Computed values

Crystal & Symmetry & Functional & Volume [A^3/atom] & expt. \\
\hline
Sr2WO5 & Pnma & r²SCAN & 14 & - \\
Mg2ZnCl6 & I-42d & r²SCAN & 28 & - \\
tetragonal PdBa$_{2}$O$_{2}$Cl$_{2}$ & I4/mmm & r2SCAN+rVV10 & 20 & - \\
monoclinic Hf$_{4}$NaP$_{5}$ & C2/m & r²SCAN & 19 & - \\
tetragonal BiPd$_{6}$Sr & P4/mmm & r²SCAN & 18 & - \\
orthorhombic Bi$_{2}$PtRb$_{4}$ & Immm & r2SCAN+rVV10 & 46 & - \\
HeMg12 & P-31m & r²SCAN & 22 & - \\
Ba4Pd5P3 & P1 & r²SCAN & 26 & - \\
orthorhombic diruthenium phosphide & Pnma & r²SCAN & 13 & volume 13.09 Å³/atom (diffraction) \\
trigonal Ga$_{2}$Re$_{3}$ & P$\bar{3}$m1 & r²SCAN & 15 & - \\
ZrBe4Al8 & I4/mmm & r²SCAN & 14 & - \\
orthorhombic BiPb$_{2}$TlO$_{4}$ & Cmm2 & r2SCAN+rVV10 & 20 & - \\
trigonal Sn$_{2}$PbO$_{6}$ & P$\bar{3}$1m & r2SCAN+rVV10 & 12 & - \\
orthorhombic AuPdLa$_{2}$ & Pmma & r²SCAN & 27 & - \\
tetragonal USbAs & P4/nmm & r²SCAN & 25 & volume 24.32 Å³/atom (diffraction) \\
gamma′-trinickel aluminide & - & r²SCAN & 11 & - \\
cubic VRu$_{2}$Sb & Fm$\bar{3}$m & r²SCAN & 15 & - \\
tetragonal Pt$_{5}$Si$_{2}$ & I4/mmm & r²SCAN & 15 & - \\
trigonal Sn$_{2}$Au$_{2}$Cs & P$\bar{3}$m1 & r²SCAN & 33 & - \\
rhombohedral Ni$_{4}$La$_{3}$ & R$\bar{3}$m & r²SCAN & 23 & - \\
cubic antiperovskite SnCa$_{3}$O & - & r²SCAN & 22 & volume 22.59 Å³/atom (diffraction) \\
trigonal MgSr$_{2}$H$_{6}$ & P$\bar{3}$ & r²SCAN & 12 & - \\
tetragonal SnGaLiO$_{4}$ & P4$_{1}$22 & r2SCAN+rVV10 & 11 & - \\
SrBe3O4 & P-62c & r²SCAN & 10 & volume 10.21 Å³/atom (diffraction) \\
Zn2P2Se6 & R-3 & HSE06+D3 & 22 & - \\
CaZrF6 & P-31c & r2SCAN+rVV10 & 16 & - \\
triclinic K$_{6}$Cs$_{20}$Si$_{6}$O$_{25}$ & P1 & r²SCAN & 25 & - \\
K2H7F9 & P1 & r2SCAN+rVV10 & 13 & - \\
orthorhombic PtTh$_{2}$Ge$_{2}$As & Imm2 & r2SCAN+rVV10 & 22 & - \\
melilite-type ZnCa$_{2}$Si$_{2}$O$_{7}$ & - & r2SCAN+rVV10 & 13 & volume 12.80 Å³/atom (diffraction) \\
orthorhombic lead selenide & Cmcm & r2SCAN+rVV10 & 28 & PbSe (Fm-3m): volume 28.45 Å³/atom (120 K, diffraction) \\
Ra3ScPo2S3 & P63/mcm & r2SCAN+rVV10 & 34 & - \\